We ran r2SCAN+U on K<sub>2</sub>Ag<sub>2</sub>Cr<sub>3</sub>O<sub>11</sub> (No. 1) (no spin) and found that its computed band-gap energy is 1.3 eV.
When Cs<sub>2</sub>RbIrO<sub>6</sub> (No. 225) is calculated with GGA-PBEsol, the computed band-gap energy is 0.6 eV.
We ran r2SCAN+rVV10 on Zn(OH)2 (Cmc21) and found that its computed band-gap energy is 2.7 eV.
We ran r2SCAN+rVV10 on Rb<sub>2</sub>AgIrBr<sub>6</sub> (No. 166) and found that its computed band-gap energy is 1.4 eV.
When SrBe<sub>2</sub>F<sub>6</sub> (No. 140) is calculated with HSE, the computed band-gap energy is 9.8 eV.
We ran HSE on Ag2BiTeI3 (Cm) and found that its computed band-gap energy is 1.5 eV.
When Cs<sub>2</sub>K<sub>4</sub>SbP (No. 123) is calculated with HSE, the computed band-gap energy is 1.8 eV.
We ran r2SCAN+rVV10 on sodium tetrachlorozincate (No. 122) and found that its computed band-gap energy is 5.2 eV.
We ran r²SCAN on LaSmSb (No. 139) (remark: 4f levels left out) and found that its computed band-gap energy is 0.0 eV.
We ran HSE06 with spin-orbit coupling on Sc<sub>2</sub>CI<sub>2</sub> (No. 166) and found that its computed band-gap energy is 0.4 eV.
We ran HSE on YScS<sub>3</sub> (No. 70) and found that its computed band-gap energy is 2.4 eV.
We ran G0W0 with spin-orbit coupling on TlCd(NO<sub>2</sub>)<sub>3</sub> (No. 146) and found that its computed band-gap energy is 4.8 eV.
We ran r2SCANh on Ra<sub>2</sub>AcNbO<sub>6</sub> (No. 146) and found that its computed band-gap energy is 4.4 eV.
We ran GGA-PBEsol on cobalt phosphoselenide (No. 43) and found that its computed band-gap energy is 0.0 eV.
When molybdic oxide-II (No. 11) is calculated with HSE, the computed band-gap energy is 3.3 eV. As measured, MoO3 (orthorhombic, Pnma) has a band gap of 3.03 eV (powder, UV-vis diffuse reflectance).
When LiCuGa<sub>2</sub> (No. 225) is calculated with r²SCAN, the computed band-gap energy is 0.0 eV.